PBEsol run on fcc Sb [Fm-3m] finished: density ρ = 7.714 g/cc, mean NN distance = 3.334 Å, a = 4.715 Å, average Sb-site bond length (12 nearest neighbors) = 3.334 Å; vs experimental value: a = 4.61 Å (diffraction); Sb (A7, R-3m): density = 6.62 g/cm³
PBE run on Ru5Co [P-3m1], +3% biaxial strain in the (0001) plane, other dimensions held finished: mean NN distance = 2.639 Å, distance from cobalt to the closest atom in its first coordination shell = 2.603 Å, longest Co bond length in the first coordination shell = 2.785 Å
PBEsol run on CsSrCl3 (cesium strontium chloride) [#63], +1.5% biaxial strain in the (100) plane finished: longest Cl bond length in the first coordination shell = 2.891 Å, ε_⊥ (normal to the (100) plane) = -0.891 %
PBEsol run on Pt4AgPdSn2 [#160] finished: volume = 16.4 Å^3/atom
PET-OMat-S (machine-learned potential) run on MgCu3S4 [#99] (remark: doubtful: it includes the strain energy of another functional's geometry) finished: formation energy = -0.22 eV/atom
PW91 run on zinc-blende gallium bismuthide finished: mean density of states in a window of roughly ±0.2 eV centred on E_F = 0.093 states/eV per atom
GW (G0W0@LDA) run on AgCl (silver(I) chloride) [#221] finished: calculated electronic band gap = 1.93 eV; vs experimental value: AgCl (Fm-3m): band gap = 3.25 eV (4.2 K, optical absorption)
rev-vdW-DF2 run on VPt2Se6 [#164] finished: formation energy = -0.45 eV/atom
PBEsol run on Ge11Si [#8] finished: Hill shear modulus = 49.69 GPa, modulus of elasticity (Hill average) = 120.8 GPa, polycrystalline Poisson's ratio ν (Hill average) = 0.215, Vickers hardness H_V from an empirical formula = 7.503 GPa, isotropic aggregate V_P = 5.212 km/s, polycrystalline shear wave velocity = 3.140 km/s
PBEsol run on AlBN2 [#156], -2.4% biaxial strain in the (0001) plane finished: volume = 7.9 Å^3/atom
rev-vdW-DF2 run on Li2Nb4O11 [C2/m] finished: calculated electronic band gap = 2.63 eV
AM05 run on ZrSi5N8 [#6], on the lattice of GeSi5N8 finished: orientationally averaged effective hole mass (harmonic average) = 1.165 m₀